Simulation summary

formula; symmetry; case; experimental value; method; V/N [Å³/atom]
Mg3As2O8; Cmce; -; -; PBEsol; 11
Ca3CuN2O; P4/mmm; +3% uniaxial strain along [001]; -; r2SCAN; 15
tetradymite-type Bi2Se2Te; -; +1.2% uniaxial strain along [0001]; unstrained Bi2Se2Te (R-3m): volume 29.43 Å³/atom (diffraction); r²SCAN+D3(BJ); 31
HfPtGe; Pnma; -; -; SCAN; 16
BaSi2; P4332; at 1.5 GPa; BaSi2 (P-3m1) at ambient pressure: volume 25.20 Å³/atom (diffraction); HSE06; 25
SrO3; P-421m; -; -; HSE06; 13
TaW3Mo4Ru4Pt4; Immm; -4.5% biaxial strain in the (001) plane; -; r2SCAN; 14
CaTiPb2O6; F-43m; -; -; r2SCAN; 13